Task: estimate the hybrid DFT (HSE06) result for hafnium selenite (space group P2_1/c, #14).
Answer: computed Eg (direct) 5.69 eV

Task: estimate the r2SCAN+U result for Cs3Co3FeO8 (space group P-4, #81).
Answer: calculated density 4.42 g cm⁻³

Task: estimate the DFT (r2SCAN) result for Cs2CaCl4 (space group Cmcm, #63).
Answer: high-frequency dielectric constant ε∞ (r2SCAN) 2.52

Q: What does DFT (r2SCAN) give for Ba2YIrO6 (space group Fm-3m)?
A: The maximum local moment m_max is 0.85 μB, the Js is 0.16 T, the magnitude of the spin polarization at the Fermi level is 100 % and the min(E_non-FM) − EFM is 45.1 meV per magnetic atom.

Task: estimate the DFT (r2SCAN) result for TiWFe2B2 (space group P-62m, #189).
Answer: maximum local moment m_max 1.66 μB, Js 0.12 T, magnitude of the spin polarization at the Fermi level 41 % and min(E_non-FM) − EFM -93 meV per magnetic atom

Q: What does an optimally tuned hybrid with spin-orbit coupling give for Hf2As4O13F2 (space group C2)?
A: The computed band-gap energy is 8.00 eV.

Task: estimate the r2SCAN0 result for LuYCl6 (space group Amm2, #38).
Answer: formation energy per atom -2.63 eV per atom

Task: estimate the DFT (r2SCAN) result for Rb3PtH5 (space group P4/mbm, #127).
Answer: formation energy per atom -0.43 eV per atom

Task: estimate the DFT (r2SCAN) result for Y3Pt5Al6 (space group P-3m1).
Answer: atomic volume 19.2 Å³/atom

Task: estimate the DFT (r2SCAN) result for ThSbN (space group Cmcm).
Answer: computed band-gap energy 0.00 eV

Task: estimate the r2SCAN+rVV10 result for 1T-zirconium ditelluride.
Answer: total magnetic moment per atom 0.00 μ_B/atom

Task: estimate the r2SCAN+rVV10 result for AlHSe (space group P3m1).
Answer: atomic volume 21.2 Å³/atom

Task: estimate the r2SCAN+U result for NiCo2MnO6 (space group R3, #146).
Answer: shear modulus μ 125 GPa and Young's modulus 315 GPa

Q: What does r2SCAN+U give for KZnFeF6 (space group Imma, #74)?
A: The calculated density is 3.29 g cm⁻³.

Q: What does DFT (PBE) give for Ni6Mn3Se4S4 (space group R3m, #160) (ISPIN = 1)?
A: The compression modulus is 114 GPa.

Q: What does r2SCAN+rVV10 give for Ca2Mn2(CN2)N2 (space group R-3m)?
A: The maximum local moment m_max is 3.45 μB, the Js is 0.00 T and the min(E_non-FM) − EFM is -690 meV per magnetic atom.

Q: What does DFT (r2SCAN) give for Rh2MnSi (space group Pmma, #51)?
A: The atomic volume is 13.4 Å³/atom.

Q: What does DFT (r2SCAN) give for KLiGeF6 (space group F-43m, #216)?
A: The formation energy per atom is -2.96 eV per atom.

Q: What does r2SCAN+rVV10 give for Sr4Ca5 (space group P-3m1)?
A: The formation energy per atom is 0.01 eV per atom.

Task: estimate the r2SCAN+U result for iron orthotitanate (space group I4_1/a, #88).
Answer: atomic volume 11.1 Å³/atom
As measured, Fe2TiO4 (Fd-3m) has a volume of 11.14 Å³/atom (diffraction).

Q: What does DFT (r2SCAN) give for Mg2VO4 (space group Imma, #74)?
A: The calculated density is 3.70 g cm⁻³, the decomposition energy ΔEd (compound minus competing phases) is 18 meV/atom and the cohesive energy per atom is 5.62 eV per atom.
Measurements on Mg2VO4 (spinel, Fd-3m) find a density of 3.66 g/cm³ (X-ray density).

Task: estimate the r2SCAN+D4 result for C3H7O3Br (space group P1, #1).
Answer: total magnetic moment per atom 0.00 μ_B/atom

Task: estimate the DFT (PBE) result for GdTiC2 (space group R-3m, #166).
Answer: maximum local moment m_max 6.84 μB, Js 0.00 T, magnitude of the spin polarization at the Fermi level 0.0 % and min(E_non-FM) − EFM -2 meV per magnetic atom

Task: estimate the hybrid DFT (HSE06) result for LiNdGeO4 (space group Pbcn, #60) (remark: 4f levels left out).
Answer: computed Eg (direct) 6.15 eV

Task: estimate the r2SCAN+rVV10 result for FeO(OH)·2H2O (space group P2_1, #4).
Answer: atomic volume 9.3 Å³/atom

Q: What does DFT (PBEsol) give for Co3NiBeB3 (space group P2_1/m, #11)?
A: The computed band-gap energy is 0.00 eV.

Q: What does DFT (r2SCAN) give for Ni3Pd3In2Si (space group P-62m, #189)?
A: The compression modulus is 144 GPa.

Q: What does DFT (r2SCAN) give for scheelite lutetium phosphate?
A: The formation energy per atom is -3.18 eV per atom.
When LuPO4 (I41/amd) is measured, the formation enthalpy is -1956 kJ/mol (powder, 298.15 K, oxide-melt solution calorimetry).

Q: What does DFT (r2SCAN) give for lithium thioindate (space group P-4m2, #115)?
A: The total magnetic moment per atom is 0.00 μ_B/atom.

Task: estimate the DFT (r2SCAN) result for KAg (space group Pm-3m, #221).
Answer: calculated density 3.69 g cm⁻³, cohesive energy per atom 1.72 eV per atom and N(EF) 0.16 per eV per atom

Q: What does hybrid DFT (HSE06) give for TlBa2SbO6 (space group C2/m, #12)?
A: The computed Eg (direct) is 1.49 eV.

Q: What does hybrid DFT (HSE06) give for BiB2O3F3 (space group Cm)?
A: The formation energy per atom is -2.42 eV per atom.